Calculated properties

Within HISS, AuAgC2N2S2 in Pmn21, No. 31 is found to have a calculated band gap of 3.03 eV.
Within r²SCAN+SOC, Ca4Zn in I4/m (on the lattice of Sr4Zn) is found to have a calculated band gap of 0.00 eV.
Within DFT-HSE06, TiLi2N2 in P-3m1, No. 164 (on the lattice of Li2HfN2) is found to have a calculated band gap of 2.03 eV.
MoMgO4 in I41/amd, No. 141 was studied in DFT-HSE06, where its calculated band gap equals 5.17 eV. Experimentally, MoMgO4 (C2/m) has a band gap of 4.97 eV (single crystal, optical absorption edge).
Within optB88-vdW, GaCo3Sc2 in R-3m, No. 166 (+0.5% uniaxial strain along [1-100]) is found to have a calculated band gap of 0.00 eV.
Within DFT-PBEsol, In4Al2PBi5 in P3m1, No. 156 (on the lattice of In4Al2PSb5) is found to have a calculated band gap of 0.00 eV.
BeZn5S4Se2 in P3m1 was studied in DD-PBE0, where its calculated band gap equals 3.10 eV.
Na2AgTlBr3Cl3 in P1 was studied in sX-LDA (remark: doubtful: the cell may not be fully relaxed), where its calculated band gap equals 1.61 eV.
ZnBeTeS in Cm, No. 8 was studied in GLLB-SC, where its calculated band gap equals 2.80 eV.
Within DFT-PBEsol, Hf5In in P4/mmm (on the lattice of Nb5In) is found to have a calculated band gap of 0.00 eV.
antifluorite Rb2O was studied in PBE0, where its calculated band gap equals 3.50 eV.
Al2PbMn in I4/mmm, No. 139 (on the lattice of MnGaAl2) was studied in DFT-HSE06, where its calculated band gap equals 0.00 eV.
SnAuBa in P63/mmc, No. 194 (+1.5% biaxial strain in the (11-20) plane) was studied in DFT-HSE06, where its calculated band gap equals 0.00 eV.
Ni2TiZrGe4 in P4mm, No. 99 (at 20 GPa) was studied in HISS, where its calculated band gap equals 0.00 eV.
Within vdW-DF-C09, Ga4In2AuAgLa2 in C2, No. 5 is found to have a calculated band gap of 0.00 eV.
AlCl3 in R-3, No. 148 (at 4.5 GPa) was studied in DD-RSH-CAM, where its calculated band gap equals 8.41 eV.
GaO in Immm, No. 71 (+1.5% biaxial strain in the (001) plane) was studied in PBEsol+SOC, where its calculated band gap equals 1.64 eV.
Pd2LaSbAs in Cmcm, No. 63 was studied in HISS, where its calculated band gap equals 0.00 eV.
Within DFT-HSE06, MoYSi in P4/nmm, No. 129 is found to have a calculated band gap of 0.00 eV.
HgMg4S2Se3 in R3m, No. 160 (+3.6% shear strain between [11-20] and [0001]) was studied in DFT (LDA), where its calculated band gap equals 0.60 eV.
Within DFT (LDA), Ca2AuCuP2 in P-6m2 (+0.5% biaxial strain in the (10-10) plane) is found to have a calculated band gap of 0.00 eV.
GaNaSe2 in I-42d, No. 122 was studied in DFT-HSE06, where its calculated band gap equals 2.83 eV.
Within HSE03, 1T-TiSe2 in P-3m1, No. 164 is found to have a calculated band gap of 0.00 eV. As measured, it has a band gap of 0.08 eV (1T, normal (undistorted) phase, single crystal, ARPES).
Within rVV10, InSbS3 in Cmc21, No. 36 is found to have a calculated band gap of 0.64 eV.
Within DFT (LDA), CuRhYSi2 in I-4m2, No. 119 (on the lattice of YAuCuSi2) is found to have a calculated band gap of 0.00 eV.
Bi2CdCaS4Br2 in C2/m, No. 12 was studied in DFT-HSE06, where its calculated band gap equals 2.65 eV.
Within DFT-PBEsol, ScSi in Cmcm, No. 63 (on the lattice of YSi) is found to have a calculated band gap of 0.00 eV.
Within DFT-HSE06, RaAs2O6 in P-31m is found to have a calculated band gap of 5.12 eV.
Within DD-r²SCANH, ordered Mg0.5Hg0.5O in R-3m, No. 166 (at 16 GPa) is found to have a calculated band gap of 3.26 eV.
Within HISS, Ta2Zr2SiGe in Imma, No. 74 is found to have a calculated band gap of 0.00 eV.
Within HSEsol, ZnAlAsS in R3m (+3% biaxial strain in the (10-10) plane, other dimensions held) is found to have a calculated band gap of 1.76 eV.
TiHgCu2S4 in I-42m, No. 121 was studied in WC, where its calculated band gap equals 0.33 eV.